Simulation summary

Measurements on unstrained Sr3SiO (Pnma) find a band gap of 0.84 eV (powder, diffuse reflectance).
Task: estimate the PBEsol result for Sr3SiO in Imma (+1% biaxial strain in the (100) plane, other dimensions held) (remark: doubtful: the gap is so narrow that the bands may be crossed or inverted).
Answer: computed minimum direct band gap 0.092 eV

Task: estimate the PBEsol+SOC result for rock salt YSe in Fm-3m (uniaxial strain ε = +1.6% along [001]).
Answer: average DOS within approximately ±0.2 eV of the Fermi level 0.523 states/eV per atom and Fermi velocity averaged over the Fermi surface 7.969 10⁵ m/s

Q: What does LDA give for VPbO2 in R-3m (spins parallel)?
A: The magnetic moment per atom is 0.43 Bohr magnetons per atom.

Task: estimate the LDA result for monoclinic CsRbO2 in C2 (ordered C2 structure with 62% unlike-atom pairs).
Answer: formation enthalpy -1.46 eV/atom

Task: estimate the EAM (force field) result for tetragonal Ti4CoCu in P4/mmm (under biaxial strain of +1% in the (110) plane, other dimensions fixed) (remark: doubtful: it relaxed to a cell whose proportions differ from the given one's by over 8%).
Answer: strain energy 2.603 meV/atom and average in-plane stress (tensile positive) 2.611 GPa

Q: What does MS1 give for triclinic InGa3SbAs3 in P1 (remark: doubtful: the gap is so narrow that the bands may be crossed or inverted)?
A: The computed minimum direct band gap is 0.076 eV.

Q: What does r2SCAN give for orthorhombic TiNi3 in Pmmn (at 5 gigapascals)?
A: The unit cell dimension a is 4.041 Å, the unit-cell edge length b is 5.017 Å, the lattice parameter c is 4.429 Å, the density ρ is 8.283 g/cm3, the mean distance to the closest neighbouring atom is 2.475 Å and the minimum first-shell coordination distance d_min of Ti is 2.511 Å.

Task: estimate the HSE06 result for BaC2 in C2/m.
Answer: computed minimum direct band gap 3.485 eV and hole effective mass (harmonic mean over directions) 4.660 m₀

Q: What does B3LYP give for monoclinic La4SnPbO10 in P2/m (uniaxial strain ε = +1.5% along [010])?
A: The computed band gap E_g is 3.00 eV.

Q: What does MGGAC give for rhombohedral Ti3VCrN5 in R3m (ε_biax = +1% in the (0001) plane)?
A: The average DOS within approximately ±0.2 eV of the Fermi level is 0.429 states/eV per atom, the spin polarization P close to the Fermi level is 5.11 % and the maximum atom-resolved spin moment is 2.481 μB.

Q: What does HSE06 give for monoclinic Tl5Br4I in C2/m (ε_biax = -1.5% in the (001) plane)?
A: The computed band gap E_g is 2.66 eV.

Q: What does PET-OMat-S (machine-learned potential) give for AgSn5Sb4 in I4/mmm?
A: The single-crystal elastic constant C44 is 7.06 GPa and the isotropic Poisson ratio (VRH) is 0.344.

Experiment gives Ga0.75Al0.25As (alloy, F-43m) a band gap of 1.81 eV (film, 300 K, direct, reflectivity).
Task: estimate the HSE06 result for trigonal Ga3AlAs4 in P3m1.
Answer: computed band gap E_g 1.48 eV

Q: What does AM05+U give for CsGdSeS in P2/m?
A: The maximum atom-resolved spin moment is 6.885 μB.

Task: estimate the PBEsol result for orthorhombic CaBrCl in Cmmm (remark: without LO-TO splitting).
Answer: ω_max(Γ) 231 cm-1

Task: estimate the r2SCAN result for LaLiCdAs2 in P3m1 (+1.5% biaxial strain in the (0001) plane, other dimensions held) (remark: doubtful).
Answer: electron effective mass 0.23 m₀

Task: estimate the LAK result for tetragonal Ba3Lu2S6 in I4/mmm.
Answer: electron effective mass 0.94 m₀

Q: What does GW (G₀W₀@r²SCAN) give for orthorhombic La3FeO6 in Cmc21?
A: The onset energy of strong light absorption (abs. coeff. 10/μm) is 5.437 eV, the reflectance at 589 nm is 10.61 %, the refractive index at 589 nm is 1.966, the optical extinction coefficient at a wavelength of 589 nm is 0.000, the refractive index at 193 nm is 2.310 and the optical extinction coefficient at a wavelength of 193 nm is 0.424.

Task: estimate the sX-LDA result for monoclinic AgAlSe2O8 in C2/m (at 2 gigapascals).
Answer: computed band gap E_g 4.55 eV

Q: What does PET-OMat-S (machine-learned potential) give for cubic ScIrCoGe in F-43m (remark: without LO-TO splitting)?
A: The ω_max(Γ) is 276 cm-1.

Q: What does SevenNet-l3i5 (machine-learned potential) give for TiMoCo6 in P-6m2 (-2% biaxial strain in the (0001) plane)?
A: The average volume per atom is 11.3 Å3/atom.

Measurements on Fe3Si (DO3, Fm-3m) find an ordered moment of 2.23 μB (for Fe, D site, 8 nearest Fe neighbours, neutron diffraction).
Task: estimate the MS1 result for Fe3Si in Fm-3m (spins ferromagnetic).
Answer: average DOS within approximately ±0.4 eV of the Fermi level 0.780 states/eV per atom, spin polarization P close to the Fermi level 60.30 % and maximum atom-resolved spin moment 2.489 μB

Q: What does r2SCAN give for monoclinic Ni3Pt5Si4 in C2?
A: The average DOS within approximately ±0.4 eV of the Fermi level is 0.369 states/eV per atom and the total energy minus that of the I-42m configuration in which 75% of pairs are unlike is 22.05 meV/atom.

Q: What does rev-vdW-DF2 give for trigonal ZrMo3Se2Te6 in P3m1?
A: The formation enthalpy is -0.46 eV/atom.

Task: estimate the r²SCAN+D3(BJ) result for trigonal In4TeSe2S in P3m1.
Answer: average volume per atom 30.4 Å3/atom

Q: What does HSE06 give for triclinic Ni2Pd2Au3In2 in P-1 (ordered P-1 structure with 43% unlike-atom pairs)?
A: The computed band gap E_g is 0.00 eV.

Q: What does r2SCAN give for Li3MgGa4 in P-4m2?
A: The average DOS within approximately ±0.2 eV of the Fermi level is 0.309 states/eV per atom.

In the lab, unstrained Ta2O5 (Amm2) shows a band gap of 4.0 eV (powder, diffuse reflectance).
Q: What does HSE06+D3 give for triclinic Ta2O5 in P-1 (with the lattice vectors of V2O5)?
A: The computed minimum direct band gap is 4.810 eV.

Q: What does PET-OMat-S (machine-learned potential) give for orthorhombic Zr2PtSi2 in Immm?
A: The average volume per atom is 17.1 Å3/atom.

Q: What does r2SCAN give for tetragonal MnFe4Co2Pd in I4/mmm?
A: The wavenumber of the lowest-lying optical phonon at the Brillouin zone centre (negative if imaginary) is 117.1 cm-1.

Task: estimate the HSE06 result for monoclinic MgTaO2 in C2/m (remark: doubtful: it includes the strain energy of another functional's geometry).
Answer: formation enthalpy -2.12 eV/atom

Q: What does HSE06 give for tetragonal AgGeSeF in P4/nmm?
A: The computed minimum direct band gap is 2.159 eV.